DFT results

When MgSrCaFeO6 (space group F-43m) is calculated with OFR2, the energy of formation is -1.86 eV per atom.
When PuIr3B2 (space group P6/mmm) (+2.4% biaxial strain in (0001), no Poisson relaxation) is calculated with HSE12s, the net moment is 0.94 μB per atom.
We ran DFT-r2SCAN on Ba3CaLa2N4 (space group Pm) (under 1.5 GPa) and found that its volume is 25.1 Å³ per atom.
When SrCd2F6 (space group C2/m) is calculated with DFT-r2SCAN, the density is 4.555 g/cm³, the mean distance to the nearest neighbour is 2.226 Å, the lattice constant a is 11.52 Å, the lattice constant b is 4.186 Å, the lattice constant c is 7.591 Å and the β of the conventional cell is 121.9 °.
We ran SevenNet-0 (machine-learned potential) on YRhH6 (space group R-3m) (-3% uniaxial strain along [0001]) and found that its energy relative to the unstrained cell is 2.612 meV/atom and its uniaxial stress, positive in tension is -3.172 GPa.
We ran DFT-PBEsol on PuCo2 (space group Fd-3m) (remark: doubtful) and found that its volume is 13.8 Å³ per atom. In the lab, PuCo2 (Fd-3m) shows a volume of 14.55 Å³/atom (diffraction).
We ran PET-MAD-S 1.6 (machine-learned potential) on Zr3Nb2C4 (space group C2/m) (remark: without LO-TO splitting) and found that its top optical phonon is 637 cm⁻¹.
We ran LAK on K4Pb4As2SbP (space group Cm) and found that its calculated smallest direct gap is 0.815 eV.
We ran DFT (LDA) on WMoN2 (space group P-6m2) (remark: doubtful: it includes the strain energy of another functional's geometry) and found that its energy of formation is -0.66 eV per atom.
When CsZnP (space group P-6m2) is calculated with optB88-vdW, the elastic Debye temperature is 262.7 K.
We ran DFT-HSE06 on Tl3Na6SbAs2O12 (space group I222) and found that its energy of formation is -1.49 eV per atom.
We ran r2SCAN+SOC on Li3CeSb2 (space group P-3m1) (remark: doubtful: the gap is so narrow that the bands may be crossed or inverted) and found that its calculated band gap is 0.13 eV.
When C2F6Se (space group P21/m) (lattice parameters set to C2F6S values) is calculated with rev-vdW-DF2, the calculated band gap is 0.75 eV.
We ran DFT-HSE06 on Sr2SnO4 (space group P42/ncm) (uniaxial strain ε = +0.5% along [001]) and found that its mean transverse strain is -0.176 %.
When InCoF6 (space group R-3) is calculated with DFT-r2SCAN, the spin polarisation near the Fermi level is -100 % and the largest spin moment on one atom is 3.244 μB.
We ran TPSS on TaNbIr6 (space group P-6m2) (+4.5% biaxial strain in the (0001) plane) and found that its density of states within about 0.2 eV of the Fermi level is 0.464 states/eV per atom.
We ran DFT-PBEsol on Ba3SrNb2O9 (space group P-3m1) (+6.75% [0001]/[11-20] shear strain) and found that its calculated smallest direct gap is 2.890 eV.
When CoPt2Ni3Si6 (space group P4mm) (uniaxial strain ε = +1% along [110]) is calculated with DFT-PBEsol, the volume is 12.5 Å³ per atom.
When Zr5Ni4Al (space group P4/m) (uniaxially strained by +1.6% along [110], zero transverse strain) is calculated with DFT-r2SCAN, the calculated band gap is 0.00 eV.
When Sn2WMoSe8 (space group P3m1) (+6.75% [0001]/[1-100] shear strain) is calculated with DFT-HSE06, the density of states within about 0.4 eV of the Fermi level is 0.148 states/eV per atom.
We ran HSE06+D3 on PS2 (space group C2) (on the lattice of AsS2) and found that its calculated band gap is 2.78 eV.
We ran PET-OMat-S (machine-learned potential) on Y2Co2CAl2 (space group C2/m) and found that its energy of formation is -0.49 eV per atom.
We ran DFT-PBEsol on Ti5AgIn4 (space group P4/mmm) and found that its volume is 18.0 Å³ per atom.
When SnSi4Ge4C (space group Cm) is calculated with AM05 (remark: doubtful: it includes the strain energy of another functional's geometry), the energy of formation is 0.21 eV per atom.
We ran vdW-DF2 on HfZr3N4 (space group C2/m) (-1.5% uniaxial strain along [100]) and found that its density of states within about 0.2 eV of the Fermi level is 0.353 states/eV per atom, its energy relative to the unstrained cell is 2.627 meV/atom and its uniaxial stress, positive in tension is -4.250 GPa.
When R-Nb2O5 ((010) plane strained biaxially by -1%) is calculated with DFT-PBEsol, the hole mass (harmonic mean over directions) is 1.915 m_e, the energy relative to the unstrained cell is 2.877 meV/atom and the mean in-plane stress, positive in tension is -3.077 GPa.
We ran DFT-r2SCAN on Mg2CdH6 (space group Fm-3m) (on the lattice of Mg2FeH6) and found that its density of states within about 0.2 eV of the Fermi level is 0.091 states/eV per atom.
When Ca2Pt2In (space group C2/c) is calculated with DFT-PBEsol, the density of states within about 0.2 eV of the Fermi level is 0.344 states/eV per atom.
When CaCdOS (space group P63mc) (uniaxial strain ε = +0.5% along [0001]) is calculated with SCAN, the volume is 19.5 Å³ per atom.
When CrFe5Cu2 (space group I4/mmm) is calculated with MACE-MPA-0 (machine-learned potential) (remark: without LO-TO splitting), the top optical phonon is 238 cm⁻¹.
When Hf4AlC3 (space group P63/mmc) ((11-20) plane strained biaxially by -1%) is calculated with DFT-r2SCAN, the volume is 14.3 Å³ per atom.
When C8H7Cl4N2O2 (space group P21/m) (under 4.5 GPa) is calculated with rVV10, the lowest optical phonon at the zone centre (negative if imaginary) is 49.47 cm⁻¹.